Compound; Space group; Case; experiment; Method; Remark; Ionization potential [eV]
1T-SSeSn; -; atomically thin sheet, 2-layer-thick film; -; HSE06@PBE; doubtful; 6.30
Ge2Se7Sn2Te; -; atomically thin sheet; -; r²SCAN; doubtful; 5.89
In3NP2(11-20) surface; P3m1; film 5.9 angstroms in thickness; -; r2SCAN+D4; -; 5.20
antiferrodistortive strontium titanate(100) surface; -; film 5.4 angstroms in thickness; SrTiO3 (cubic perovskite, Pm-3m): ionisation energy = 7.5 eV ((001) face, photoelectron spectroscopy); GGA-PBE; -; 5.53
fluorite cadmium fluoride(111) surface; Fm-3m; film 19.0 angstroms in thickness; CdF2 (Fm-3m): ionisation energy = 11.7 eV (photoemission threshold, Ar-sputtered and annealed surface, UPS); LAK; -; 8.76
Cd2HgSeTe2(100) surface; I-4m2; film 9.2 angstroms in thickness; -; HSEsol; -; 5.79
In4GaAs2Sb3; Cm; (010) surface, 4.4 Å film; -; HSE; -; 5.31
PtS2Se2Sn; Pm; atomically thin sheet, 2-layer-thick film; -; r²SCAN; doubtful; 5.46
lanthanum yttrium oxide(11-20) surface; P3m1; film 3.8 angstroms in thickness; -; GGA-PBE; -; 4.45
GeSi5(100) surface; I-4m2; film thickness: 7.8 Å, termination: H; -; RPBE; -; 4.66
zincospiroffite (O8Te3Zn2); -; (001)-oriented surface, film 5.8 angstroms in thickness; -; GGA-PBEsol; -; 5.85
baddeleyite-type hafnium oxide(010) surface; -; film 10.4 angstroms in thickness; -; revPBE; -; 3.33